Calculated properties

| Compound | Symmetry | System | Theory | Remark | Top optical phonon [cm-1] | lab value |
|---|---|---|---|---|---|---|
| zinc-blende BP | - | uniaxial [001] strain of -2.4%, laterally clamped | hybrid DFT (HSE06) | without LO-TO splitting | 862 | unstrained BP (zinc blende, F-43m): highest zone-centre phonon 794 cm⁻¹ (300 K, Raman scattering) |
| Cu3AsSe4 | I-42m | uniaxial strain ε = +0.8% along [001] | DFT (r2SCAN) | without LO-TO splitting | 226 | - |
| C15 TiCo2 | Fd-3m | +1.8% shear strain between [001] and [110] | DFT (r2SCAN) | without LO-TO splitting | 384 | - |
| WS | I4_1md | - | hybrid DFT (HSE06) | without LO-TO splitting | 420 | - |
| HfSiGe2O8 | C2/m | - | PET-OMAD-S (machine-learned potential) | without LO-TO splitting | 817 | - |
| Cs2MgPbTe4 | I-42m | - | PBEsol+D3 | without LO-TO splitting | 249 | - |
| In2Ga2N3As | Pmm2 | (010) in-plane biaxial strain of +2.4% | GFN1-xTB (tight binding) | without LO-TO splitting | 425 | - |
| Mg2Cu3S4Te | R3m | +1.5% uniaxial strain along [0001] | PET-OMat-S (machine-learned potential) | without LO-TO splitting | 391 | - |
| WTiC2 | Amm2 | - | DFT-PBEsol | without LO-TO splitting | 710 | - |
| AlB4N5 | I-4m2 | under 2.5 GPa | DFT-PBEsol | without LO-TO splitting | 1197 | - |
| Cd2SiS4 | I-42m | constrained to the Hg2SiS4 lattice | DFT-PBEsol | without LO-TO splitting | 520 | - |
| Hf2GaN | P6_3/mmc | uniaxial strain ε = +1.5% along [1-100] | PET-OMat-S (machine-learned potential) | without LO-TO splitting | 534 | - |